DFT results

* orthorhombic ordered Ga0.5Al0.5P [Pmn2_1], ε_biax = +3% in the (001) plane: GFN1-xTB (tight binding) average volume per atom 22.5 Å^3/atom
* trigonal InAu3 [P-3m1]: PBEsol average volume per atom 18.5 Å^3/atom; vs measured: InAu3 (Pmmn): volume 17.98 Å³/atom (diffraction)
* orthorhombic NbHfSi4 [Amm2]: PBEsol average volume per atom 15.4 Å^3/atom
* rock-salt MgS [Fm-3m]: PBE average volume per atom 17.8 Å^3/atom; vs measured: volume 17.61 Å³/atom (diffraction)
* Hf5CN4 [R-3m], -1.6% biaxial strain in the (0001) plane: PBEsol average volume per atom 11.4 Å^3/atom
* VTaC2 [P-6], at 15 GPa: PBEsol average volume per atom 9.9 Å^3/atom
* hexagonal lead monoselenide (PbSe) [P6_3/mmc]: GFN1-xTB (tight binding) average volume per atom 32.4 Å^3/atom; vs measured: PbSe (Fm-3m): volume 28.71 Å³/atom (diffraction)
* SnGe5Si2 [P3m1]: r2SCAN+SOC average volume per atom 23.5 Å^3/atom
* MgZn2O3 [Cm], +2% biaxial strain in the (010) plane: rigid-ion Morse (force field) average volume per atom 12.0 Å^3/atom
* VW2PtS8 [P3m1], at 1 GPa: PBE+D3(BJ) average volume per atom 17.0 Å^3/atom
* scheelite zirconium orthogermanate: PBE average volume per atom 10.7 Å^3/atom; vs measured: volume 10.41 Å³/atom (diffraction)
* ScRh6C2Te2 [Pm]: PET-OMAD-S (machine-learned potential) average volume per atom 15.1 Å^3/atom